DFT results

Formula; Space group; System; Method; Remark; ΔEf [eV per atom]; experiment
Ba2TiNbO6; P4/mmm; -; DFT (PBEsol); -; -3.11; -
BiInO2Se; I4mm; -; DFT (PBE); doubtful: it includes the strain energy of another functional's geometry; -0.91; -
Si4C3Ge; Pmm2; -; PET-OMat-S (machine-learned potential); doubtful: it includes the strain energy of another functional's geometry; 0.33; -
LaFeO3; R-3c; spins ferromagnetic; MS2; doubtful: it includes the strain energy of another functional's geometry; -2.65; LaFeO3 (Pnma): formation enthalpy -1374 kJ/mol (298 K)
PdNiGeSi; Pmm2; -; AM05; doubtful: it includes the strain energy of another functional's geometry; -0.43; -
Be15Zr6Fe8; Fm-3m; -; DFT (PBE); -; -0.20; -
Li4SiCS6; C2; -; PET-OMat-S+D3(BJ) (machine-learned potential); -; -0.82; -
HfSnTiN3; P3m1; -; DFT (PBE); -; -1.01; -